Computed values

[DFT-PBEsol] Cu1 Fe1 N1 in P4/nmm, tetragonal, under an applied pressure of 8 GPa: net magnetic moment μ = 0.63 μB per atom
[DFT-HSE06] Y2InSe in R-3m: density of states within about 0.2 eV of the Fermi energy = 0.359 states/eV per atom, Fermi velocity averaged over the Fermi surface = 6.060 10⁵ m/s
[DFT (LDA)] cubic perovskite barium metasilicate: volume = 10.5 Å3/atom
[DFT-PBEsol] Al2 Cu1 Mo1 in Pmmm, orthorhombic: Poisson's ratio (Voigt–Reuss–Hill average) = 0.324, vL (polycrystal) = 6.105 km s⁻¹, transverse acoustic velocity vT in polycrystalline form = 3.114 km s⁻¹, θD^el = 431.4 K
[PET-OMat-S (machine-learned potential)] Ag4 Ba3 Se6 Sr1 in Cm, monoclinic, -0.5% (100) biaxial strain (remark: without LO-TO splitting): top zone-centre optical mode = 165 1/cm
[SCAN] Bi1 Ge1 Te2 in R-3m, rhombohedral: volume = 29.2 Å3/atom
[r2SCAN+rVV10] Sn2Si3Ge3 in Pm: calculated energy band gap = 0.00 eV
[HSE03] N1 O3 Sr2 Ta1 in Cmcm, orthorhombic: calculated minimum vertical band gap = 1.814 eV
[SCAN+rVV10] Al1 Ga1 Se3 Te1 Zn1 in P1, triclinic (remark: doubtful: the cell isn't fully relaxed): formation energy from the elements = -0.70 eV atom⁻¹
[DFT-PBEsol] Ga2Al3P5 in R3m: formation energy from the elements = -0.51 eV atom⁻¹
[PET-OMat-S (machine-learned potential)] Ga1 Ge1 Zn4 in Pmmm, orthorhombic (remark: doubtful: it relaxed to a cell whose proportions differ from the given one's by over 8%): formation energy from the elements = 0.09 eV atom⁻¹
[DFT-r2SCAN] Al2 Mo1 Pt3 in P4/mmm, tetragonal: lowest optical phonon frequency at Γ (imaginary shown as negative) = 49.56 1/cm
[DFT-PBEsol] Ga1 O4 Sc1 Zn1 in Imma, orthorhombic: transverse acoustic velocity vT in polycrystalline form = 3.740 km s⁻¹, θD^el = 559.1 K
[B3PW91] Si5 Sn1 in P3m1, trigonal, biaxially strained by +3% in the (0001) plane, cell otherwise fixed: calculated minimum vertical band gap = 1.269 eV
[DFT-PBEsol] Rh4 Ti1 Zn3 in P4/mmm, tetragonal: formation energy from the elements = -0.61 eV atom⁻¹
[HSEsol] ordered BeS0.2Te0.8 in R3m, rhombohedral, -1% (10-10) biaxial strain: calculated minimum vertical band gap = 2.620 eV
[DFT (LDA)] As1 Ba1 H1 Hg1 in P4/nmm, tetragonal: density of states within about 0.2 eV of the Fermi energy = 0.118 states/eV per atom
[DFT-r2SCAN] Ca1 S2 Se2 Zn3 in R3m, rhombohedral: mass density = 4.037 g/cm3, mean nearest-neighbour (NN) spacing = 2.437 Å, cell parameter a = 3.997 Å, c-axis length = 40.87 Å, ⟨dNN⟩ (Ca site, 4-fold coordination) = 2.714 Å
[PET-OMat-S (machine-learned potential)] Cd1 La1 Sc1 Zn1 in F-43m, cubic: Voigt–Reuss–Hill shear modulus = 15.40 GPa, VRH Young's modulus = 42.02 GPa, elastic modulus C11 = 62.37 GPa, elastic modulus C12 = 46.11 GPa, elastic modulus C44 = 23.59 GPa, Poisson's ratio (Voigt–Reuss–Hill average) = 0.364
[HISS] PdPtGe in P63mc: density of states within about 0.2 eV of the Fermi energy = 0.246 states/eV per atom
[mBJ] elpasolite Rb2NaAlF6 (remark: doubtful): hole eff. mass (directional harmonic avg.) = 6.668 m0
[DFT-PBEsol] MgO in F-43m: calculated minimum vertical band gap = 3.486 eV [observed: MgO (Fm-3m): band gap = 7.8 eV]
[DFT-HSE06] O5 Sb2 Si1 in Cmc21, orthorhombic (remark: doubtful: it relaxed to a cell whose proportions differ from the given one's by over 8%): me* = 0.50 m0
[DFT-PBEsol] Au2AgCuIn2 in P-4m2: lowest optical phonon frequency at Γ (imaginary shown as negative) = 52.08 1/cm